[DFT (r2SCAN)] Ni2Pd4Cu3In3 in P3m1: atomic volume = 14.7 Å³/atom
[DFT (PBEsol)] NiAs-type NbS: atomic volume = 15.1 Å³/atom; vs measured: volume 15.42 Å³/atom (diffraction)
[SCAN] CuCsF4 in P4/mmm: atomic volume = 15.5 Å³/atom
[DFT (PBEsol)] Zn3Mg5La2 in C2: atomic volume = 23.5 Å³/atom
[DFT (r2SCAN)] AgCu4Ir in P3m1, +1% uniaxial strain along [11-20]: atomic volume = 13.1 Å³/atom
[r2SCAN+rVV10] BSe in F-43m: atomic volume = 15.0 Å³/atom
[rVV10] NiCo3Ir in Imm2, +1% biaxial strain in the (010) plane: atomic volume = 12.0 Å³/atom
[DFT (PBEsol)] Zn3Al2S5Se in R3: atomic volume = 20.8 Å³/atom
[DFT (PBEsol)] La2SbSe in Fd-3m: atomic volume = 30.4 Å³/atom
[hybrid DFT (HSE06)] TaCuF6 in P4_2/mcm: atomic volume = 13.6 Å³/atom
[PET-OMat-S (machine-learned potential)] Ni3MnFe in Cmcm: atomic volume = 11.6 Å³/atom
[r2SCAN+D3(BJ)] S in P21/c, -2.4% uniaxial strain along [001]: atomic volume = 24.9 Å³/atom; vs measured: unstrained S (Fddd): volume 25.52 Å³/atom (diffraction)